Calculated properties

Task: estimate the PBEsol+D3(BJ) result for MgBaTe₂ in R3m, rhombohedral.
Answer: volume per atom 31.5 Å³ per atom

Task: estimate the DFT-r2SCAN result for TiZn₆O₈ in Fm-3m, cubic.
Answer: electron band mass 0.27 mₑ

Task: estimate the LDA+SOC result for B12AsP in R3m.
Answer: electron band mass 0.37 mₑ

Task: estimate the r2SCAN+SOC result for Al₃Ag in P2₁/m, monoclinic.
Answer: calculated VBM–CBM gap 0.00 eV

Measurements on WN (P-6m2) find a volume of 10.23 Å³/atom (diffraction).
Q: What does DFT (LDA) give for WN in Pm-3m?
A: The volume per atom is 11.1 Å³ per atom.

Q: What does DFT-r2SCAN give for HgCu₂SiSe₂Te₂ in Fmm2, orthorhombic?
A: The softest optical mode frequency at q = 0 (negative if unstable) is 23.16 cm⁻¹.

Task: estimate the DFT-r2SCAN result for SnSc₂N in Immm, orthorhombic.
Answer: softest optical mode frequency at q = 0 (negative if unstable) -40.78 cm⁻¹

Task: estimate the DFT-HSE06 result for Sn₄Te₅ in I4/m, tetragonal.
Answer: bulk modulus 34 GPa

Q: What does PET-OMAD-S (machine-learned potential) give for Al₃BN₃P in P3m1, trigonal?
A: The formation energy is -1.15 eV/atom.

Q: What does HSE06+D3 give for ScClI2 in C2/m?
A: The average distance d_avg from I to the 2 nearest atoms is 2.879 Å.

Q: What does DD-RSH-CAM give for Pt₂Si₂S₃O₃ in Cm, monoclinic?
A: The calculated VBM–CBM gap is 3.31 eV.

Experimentally, V3Ge (Pm-3n) has a volume of 13.48 Å³/atom (diffraction).
Task: estimate the DFT-r2SCAN result for A15 V₃Ge in Pm-3n, cubic.
Answer: volume per atom 13.3 Å³ per atom

Task: estimate the DFT-r2SCAN result for Ta₅Sc in P-62m, hexagonal.
Answer: softest optical mode frequency at q = 0 (negative if unstable) -32.01 cm⁻¹

Q: What does revTPSS give for ZnRh₂Mo in I4/mmm, tetragonal?
A: The calculated VBM–CBM gap is 0.00 eV.

Q: What does GFN1-xTB (tight binding) give for Ge₇C in Pm, monoclinic?
A: The softest optical mode frequency at q = 0 (negative if unstable) is -99.62 cm⁻¹.

Task: estimate the HISS result for La4Mg3Ga in R-3m (at 3 GPa).
Answer: softest optical mode frequency at q = 0 (negative if unstable) 68.38 cm⁻¹

Task: estimate the rVV10 result for MoZrS₂Te₂ in P-6m2, hexagonal.
Answer: bulk modulus 43 GPa

Q: What does MACE-MPA-0+D3(BJ) (machine-learned potential) give for Cd₂BeO₃ in Imm2, orthorhombic (ε_biax = -2.4% in the (001) plane)?
A: The softest optical mode frequency at q = 0 (negative if unstable) is 59.41 cm⁻¹.

Task: estimate the DFT-HSE06 result for PbFe2S4 in I4/m.
Answer: density 4.444 g/cc, mean nearest-neighbour distance 2.360 Å, lattice constant a 7.631 Å and Pb-site bond length averaged over the 12 nearest neighbours 3.642 Å

Q: What does WC give for Zn2Sn in Fm-3m?
A: The N(E) within ~0.2 eV of EF is 0.245 states/eV per atom, the mean carrier speed at the Fermi energy is 11.40 10⁵ m/s, the elastic modulus C11 is 45.70 GPa, the elastic modulus C12 is 56.68 GPa and the elastic modulus C44 is 2.65 GPa.

Q: What does DFT-HSE06 give for Zn₂Ni₅FeC₂ in I4/mmm, tetragonal?
A: The volume per atom is 10.3 Å³ per atom.

Q: What does r2SCANh give for Ga2Se2Te in I41md (-3% biaxial strain in the (110) plane)?
A: The calculated VBM–CBM gap is 2.53 eV.

Q: What does MVS give for Zn₂SrBaO₂S₂ in P3m1, trigonal?
A: The electron band mass is 0.30 mₑ.

Q: What does DFT-PBEsol give for PdNb₆W in I4/mmm, tetragonal?
A: The bulk resistivity at room temperature is 20.9 μΩ-cm.